{"formula": "tetragonal TlInSe2", "sg": "I4/mcm", "observed": "a = 8.064, c = 6.833 Å (diffraction)", "xc": "LDA", "lattice parameter a [angstrom]": 7.860, "length of lattice vector c [angstrom]": 6.725}
{"formula": "RbC8", "sg": "Fddd", "observed": "a = 4.94, c = 22.73 Å (KC8 type, on the paper's own axes)", "xc": "rVV10", "lattice parameter a [angstrom]": 4.970, "lattice parameter b [angstrom]": 8.607, "length of lattice vector c [angstrom]": 22.855}